Calculated properties

Formula & Space group & Case & measured & Theory & Remark & Result \\
\hline
TeClF$_{5}$ & P1 & - & - & r2SCAN+rVV10 & - & magnetic moment per atom 0.00 Bohr magnetons per atom \\
IrLa(111) slab & Cmcm & - & - & r2SCAN+rVV10 & - & surface formation energy 1.20 J/m^2 \\
CsLuMgSe3 & Cmcm & - & - & r2SCAN+rVV10 & - & atomic volume 30.0 Å³/atom \\
CuBaSi & P2$_{1}$3 & - & - & r2SCAN meta-GGA & - & theoretical E$_{gap}$ 0.00 eV \\
BiICl$_{2}$ & C2/m & - & - & optB86b-vdW & - & magnetic moment per atom 0.00 Bohr magnetons per atom \\
LiUTe2 & P-3m1 & - & - & r2SCAN+rVV10 & - & formation energy -1.11 eV atom⁻¹ \\
Ni$_{3}$As$_{2}$S$_{2}$ & P$\bar{3}$m1 & - & - & r2SCAN meta-GGA & - & atomic volume 15.2 Å³/atom \\
α-AlNaO$_{2}$ & R$\bar{3}$m & - & density 3.61 g/cm³ (α-NaFeO2 type, high-pressure form, synthesised at 110 kbar and 900 C) & r2SCAN meta-GGA & - & volumetric mass density 3.63 g cm⁻³; energy relative to competing phases 28 meV/atom; cohesive energy per atom 5.37 eV atom⁻¹ \\
CdPtCa(101) slab & Pnma & - & - & r2SCAN meta-GGA & - & surface formation energy 0.94 J/m^2 \\
Ca incorporated in a layer of Ga$_{17}$In$_{19}$N$_{36}$ 700 nm thick with a dopant density of 1e17 per cm³ & - & - & - & VASP (HSE06 on PBE+U geometries) & - & defect energy level relative to the valence band maximum 0.5157 eV; decimal logarithm of the non-radiative Shockley–Read–Hall lifetime -8.41 s; open-circuit voltage 1.09 V; log10(J$_{dark}$) -17.7 A/cm² \\
YSi2 & P6/mmm & (20-21) surface & YSi2 (phase not stated): work function 3.2 eV (thermionic emission) & DFT (PBE) & - & work function Φ 4.02 eV \\
LaPb$_{2}$F$_{7}$ & Cm & element: F, temperature: 800, vacancies: 0 & - & PET-MAD corrected by r2SCAN, by classical dynamics & from simulated cells that differ widely & log₁₀ D*_F (800 K, perfect crystal, MD with DFT-corrected potential, value or upper limit) -5.90 cm²/s; log₁₀ σ_F (ionic, 800 K, perfect crystal, value or upper limit) -0.76 log₁₀ of S/cm \\
matlockite (PbClF) & - & - & optical gap 4.59 eV (single crystal, transmission edge) & r2SCAN+rVV10 & - & theoretical E$_{gap}$ 3.87 eV \\
GaTlO$_{2}$ & R32 & - & - & HSE06 hybrid DFT & - & theoretical E$_{gap}$ 3.32 eV \\
CsInO2 & P63/mmc & - & - & r2SCAN meta-GGA & - & magnetic moment per atom 0.00 Bohr magnetons per atom \\
defect chalcopyrite CdAl2Se4 & I-4 & - & - & r2SCAN+rVV10 & - & formation energy -0.95 eV atom⁻¹ \\